Rb₂Li₂OBr₂ (I4/mmm) by HSE06 => computed Eg (direct) 3.366 eV
YRhAl₅ intermetallic (P4/mmm) by PBEsol+DMFT => largest long-lived d-shell local moment in the paramagnetic state 0.037 Bohr magnetons, largest instantaneous d-electron local moment 1.094 Bohr magnetons, effective mass enhancement 1.010
ZnSnN2 (R-3m) by r2SCAN => volume per atom 11.2 Å3/atom
BaAuZn2 (R3m) by r2SCAN => in-plane ρ0 × λ (⊥ c) 12.25 10⁻¹⁶ Ω m², product of resistivity and electron mean free path along the c direction 36.59 10⁻¹⁶ Ω m²
TiTeS₂ (Pmn2₁) by LDA (remark: doubtful: it includes the strain energy of another functional's geometry) => formation enthalpy -0.98 eV per atom
ordered Mg₀.₅Cd₀.₅Se (Cm) by SCAN (remark: doubtful: it includes the strain energy of another functional's geometry) => mixing energy relative to CdSe and MgSe in the F-43m structure 0.788 meV per atom
Sr₂AsBr (R-3m) by PET-OMAD-S (machine-learned potential) => softest optical mode frequency at q = 0 (negative if unstable) 66.18 cm⁻¹
Sr₂Ir₂GaSn intermetallic (P4mm) by MS2 (remark: doubtful: it includes the strain energy of another functional's geometry) => formation enthalpy -0.45 eV per atom
Rb₂WOCl₅ (I4mm) by PBEsol => formation enthalpy -1.63 eV per atom
NaLiSn2Br6 (R3), on the lattice of NaLiSn2Cl6 by HSE06 => computed Eg (direct) 3.242 eV
Lu₂PtAl intermetallic (Amm2) by BEEF-vdW => volume per atom 22.6 Å3/atom
Bi2S3 (R-3c) by r2SCAN => volume per atom 27.8 Å3/atom [observed: Bi2S3 (Pnma): volume = 24.91 Å³/atom (diffraction)]
CrMn₂Ga intermetallic (Fm-3m), -1.2% isotropic strain within the (001) plane by SOGGA (remark: doubtful) => net magnetization 0.26 Bohr magnetons per atom
La₆AsP₃Se₂ (C2), +2.4% isotropic strain within the (100) plane by HISS+SOC => volume per atom 28.8 Å3/atom
yttrium copper telluride YCu₅Te (P4/mmm) by vdW-DF3-opt2 => volume per atom 17.3 Å3/atom
Ba₂Eu₂InGa₃Al₄ (I4mm) by r2SCAN => net magnetization 1.17 Bohr magnetons per atom
Cd₃AsBr₂Cl (Pm) by r2SCAN => volume per atom 34.4 Å3/atom
Hf2GeAs3 (P-4m2) by r2SCAN (remark: doubtful) => intrinsic resistivity at 300 K 35.8 uOhm cm
Ag3NbSe4 (P-43m) by r2SCAN (remark: without LO-TO splitting) => highest Γ-point phonon frequency 282 cm⁻¹
Sc₂Cl₂IBr₃ (P1) by PET-MAD-S 1.6+D3(BJ) (machine-learned potential) => Voigt–Reuss–Hill shear modulus 7.17 GPa, modulus of elasticity (Hill average) 18.09 GPa, maximum phonon frequency at Γ (simulation cell) 323.7 cm⁻¹, mixing energy relative to ScClI₂ and ScClBr₂ in the C2/m structure 2.995 meV per atom, Poisson's ratio νH in the Hill approximation 0.261
SrCa₂SSe₂ (Immm), -2.4% isotropic strain within the (001) plane by PBEsol => static dielectric constant 11.7
stannite Ag₂ZnGeS₄ by HSE06 => volume per atom 21.7 Å3/atom
indium gallium aluminum phosphide InGa₂Al₂P₅ (R3m) by HSE06 => computed E_gap 1.93 eV
TaNb2 (P4/mmm) by optB88-vdW => density of states N(E) averaged over approximately EF ± 0.4 eV 1.419 states/eV per atom